## AlHf2TaO8 (I-4)
r2SCAN meta-GGA results
mean atomic volume: 10 Å³/atom

## ZrMn4Al8 (I4/mmm)
DFT-LDA results
DOS within ~0.4 eV of E_F: 0.643 states/eV per atom

## PtRh₂Ni₃Al₆ (Pmm2, no. 25)
SevenNet-0 (machine-learned potential) results
remark: doubtful: it relaxed to a cell whose proportions differ from the given one's by over 8%; without LO-TO splitting
highest phonon wavenumber at q = 0 (without LO–TO splitting): 375 1/cm

## 1T-HfS2 (P-3m1), +3% biaxial strain in the (0001) plane, other dimensions held
GW (G0W0@LDA) results
calculated band gap E_g: 2.1 eV
expt.: unstrained HfS2 (1T, CdI2-type, P-3m1): band gap 1.99 eV (300 K, optical absorption)

## WC-type NbN, at 10 GPa
PET-OMAD-S (machine-learned potential) results
mean atomic volume: 10 Å³/atom
expt.: NbN (P-6m2) at ambient pressure: volume 10.44 Å³/atom (diffraction)

## Ni₄GeSi₃ (Pm, no. 6)
DFT (PBEsol) results
min. Ni–1NN distance: 2.261 Å
distance from Ni to its farthest first-shell neighbor: 2.767 Å

## delta1-MoN
DFT-LDA results
DOS within ~0.2 eV of E_F: 0.534 states/eV per atom
mean Fermi velocity ⟨v_F⟩: 6.376 10⁵ m/s

## Ti₇NiSi₈ (Pm, no. 6), +1.2% biaxial strain in the (001) plane
r2SCAN meta-GGA results
calculated band gap E_g: 0.0 eV

## PbNb₂O₆ (R3, no. 146)
DFT (PBE) results
ΔH_f: -2.4 eV per atom

## TiMoN2 (P-6), +1.6% biaxial strain in the (0001) plane
DFT-LDA results
DOS within ~0.4 eV of E_F: 0.316 states/eV per atom

## CdZnTe₂ (P4̄m2, no. 115), -1.2% biaxial strain in the (110) plane
bond-order (force field) results
lowest ω_opt(Γ) (< 0 if imaginary): 89.26 1/cm

## fcc Ir (Fm3̄m, no. 225)
DFT-LDA results
DOS within ~0.2 eV of E_F: 0.862 states/eV per atom
mean Fermi velocity ⟨v_F⟩: 8.283 10⁵ m/s
Voigt–Reuss–Hill shear modulus: 238.5 GPa
Young's modulus (Voigt–Reuss–Hill average): 595.1 GPa
elastic stiffness c11: 621.3 GPa
elastic stiffness c12: 278.6 GPa
expt.: shear modulus 214 GPa, Young's modulus 538 GPa (293 K), C11 609 GPa, C12 249 GPa (fcc)

## Ni₃Cu₃Sn₂ (Pm, no. 6), +3% biaxial strain in the (001) plane
DFT (PBE) results
mean atomic volume: 14 Å³/atom

## Rb₂PbO₃ (Cmcm, no. 63)
SevenNet-0 (machine-learned potential) results
remark: without LO-TO splitting
highest phonon wavenumber at q = 0 (without LO–TO splitting): 548 1/cm

## Mn₂FeO₃ (P2/m, no. 10), -0.75% biaxial strain in the (001) plane
MACE-MPA-0 (machine-learned potential) results
strain energy per atom: 1.148 meV/atom
avg. in-plane stress (+ = tension): -2.139 GPa

## CsHgBr3 (Pm-3m), -2% uniaxial strain along [111]
r2SCAN meta-GGA results
strain energy per atom: 1.150 meV/atom
uniaxial stress (tension positive): -0.508 GPa

## AgLuS₂ (R3̄m, no. 166)
DFT (PBEsol) results
elastic stiffness c13: 59.99 GPa
elastic stiffness c33: 91.70 GPa
elastic stiffness c44: 5.28 GPa
Poisson's ratio (Voigt–Reuss–Hill average): 0.400

## Al₂PSb (P3m1, no. 156)
PET-MAD-S 1.6 (machine-learned potential) results
lowest ω_opt(Γ) (< 0 if imaginary): 77.49 1/cm

## HfZrGe₂O₈ (I4̄, no. 82)
r2SCAN meta-GGA results
remark: doubtful: it includes the strain energy of another functional's geometry
ΔH_f: -2.9 eV per atom

## BaTaAu₄Al₄ (P4mm, no. 99)
DFT-LDA results
DOS within ~0.2 eV of E_F: 0.529 states/eV per atom

## Al₄Se₃S (Pm, no. 6)
PBE+D3(BJ) results
⟨d⟩ from the Al site to its 4 NNs: 2.454 Å

## Ge₂Si (Imm2, no. 44), at 4 GPa
HSE06 hybrid DFT results
calculated band gap E_g: 1.0 eV

## Ba₂TiTaO₆ (P4/mmm, no. 123)
DFT (PBEsol) results
mean atomic volume: 13 Å³/atom

## RbWP₂F (P4/mmm, no. 123)
PET-MAD-S 1.6 (machine-learned potential) results
remark: without LO-TO splitting
highest phonon wavenumber at q = 0 (without LO–TO splitting): 383 1/cm

## ScVO₂Se₂ (P6̄m2, no. 187)
PBE+D3(BJ) results
remark: doubtful
magnetization M: 0.0 μB/atom

## ScInN₂ (Cm, no. 8)
PET-OMAD-S (machine-learned potential) results
mean atomic volume: 15 Å³/atom

## monoclinic Cr₃Se₄
DFT (PBE) results
magnetization M: 1.4 μB/atom

## TaNb₃P₄ (P1, no. 1), C2 order
DFT (PBE) results
mean atomic volume: 16 Å³/atom

## SnSi₉ (R3m, no. 160), on the lattice of GeSi9
DFT (PBEsol) results
mean nearest-neighbour distance: 2.331 Å
⟨d⟩ from the Sn site to its 4 NNs: 2.486 Å

## HfSiO₄ (P4̄2₁m, no. 113), at 2.5 GPa
r2SCAN+rVV10 results
mean atomic volume: 10 Å³/atom
expt.: HfSiO4 (I41/amd) at ambient pressure: volume 10.73 Å³/atom (diffraction)

## HfPtS₂Se₂ (Pm, no. 6), +1.5% shear strain between [010] and [100]
GW (G0W0@PBE) results
calculated band gap E_g: 1.1 eV

## EuGeP2 (P3m1)
DFT (PBEsol) results
mean atomic volume: 26 Å³/atom